Computed values

revTPSS run on monoclinic ordered Sn1.25Si0.75C (space group #6) (remark: doubtful: it includes the strain energy of another functional's geometry) finished: formation energy = 0.5 eV atom⁻¹
PBE run on trigonal PbZn5SeTe5 (space group #156) finished: formation energy = -0.4 eV atom⁻¹
MACE-MPA-0 (machine-learned potential) run on orthorhombic ordered ZrNiGe0.5Si0.5 (space group #31) finished: formation energy = -0.9 eV atom⁻¹
PBE run on orthorhombic TiNbO4 (space group #65) finished: formation energy = -2.8 eV atom⁻¹
TPSS run on 3C-SiC (space group F-43m) finished: formation energy = -0.4 eV atom⁻¹ [observed: formation enthalpy = -65.3 kJ/mol (β, cubic, 298 K)]
PET-OMat-S (machine-learned potential) run on rhombohedral GdYPt2Pb2 (space group #160) finished: formation energy = -0.8 eV atom⁻¹
PBEsol run on PdZnP4 (space group Pc) finished: formation energy = -0.3 eV atom⁻¹
PBE run on Ga4AlP3As2 (space group Cm) (remark: doubtful: it includes the strain energy of another functional's geometry) finished: formation energy = -0.4 eV atom⁻¹
PBE run on orthorhombic In3Sn (space group #65) finished: formation energy = 0.0 eV atom⁻¹
PET-OMAD-S (machine-learned potential) run on rhombohedral PbSnAs2 (space group #160) (remark: doubtful: it includes the strain energy of another functional's geometry) finished: formation energy = 0.1 eV atom⁻¹
PBE+D3 run on InBAsSb (space group P3m1) finished: formation energy = 0.2 eV atom⁻¹
PW91 run on monoclinic Ta5TiC3Si3 (space group #8) (remark: doubtful: it includes the strain energy of another functional's geometry) finished: formation energy = -0.4 eV atom⁻¹
PET-MAD-S 1.6 (machine-learned potential) run on hexagonal PbTe (lead monotelluride) (space group #194) finished: formation energy = -0.5 eV atom⁻¹ [observed: PbTe (Fm-3m): formation enthalpy = -70.6 kJ/mol (at 298 K)]
SevenNet-l3i5 (machine-learned potential) run on orthorhombic MgZn2S3 (space group #44) finished: formation energy = -1.0 eV atom⁻¹
PBE run on rhombohedral Er3V2Se8 (space group #167) finished: formation energy = -1.5 eV atom⁻¹
PBEsol run on monoclinic ordered Sn0.5Si0.125Ge0.375 (space group #6) finished: formation energy = 0.0 eV atom⁻¹
r²SCAN+D3(BJ) run on trigonal SnNbS4 (space group #156) finished: formation energy = -0.9 eV atom⁻¹
PBE run on tetragonal KCu4Se3 (space group #123) finished: formation energy = -0.3 eV atom⁻¹
PBEsol run on TiReS2Se2, sheet finished: formation energy = -0.8 eV atom⁻¹
RPBE run on rhombohedral Ag4Se3 (space group #166) (remark: doubtful: it includes the strain energy of another functional's geometry) finished: formation energy = 0.1 eV atom⁻¹
SevenNet-l3i5 (machine-learned potential) run on Li4Ti2PbSiO10 (space group P-4m2) finished: formation energy = -2.3 eV atom⁻¹
r²SCAN run on AlB2-type tantalum diboride finished: formation energy = -0.7 eV atom⁻¹ [observed: formation enthalpy = -50.2 kcal/mol]
PBEsol run on orthorhombic ordered Sn0.25Si0.75O2 (space group #44) finished: formation energy = -2.4 eV atom⁻¹
LAK run on rhombohedral CaZrPd4Bi2 (space group #166) (remark: doubtful: it includes the strain energy of another functional's geometry) finished: formation energy = -0.5 eV atom⁻¹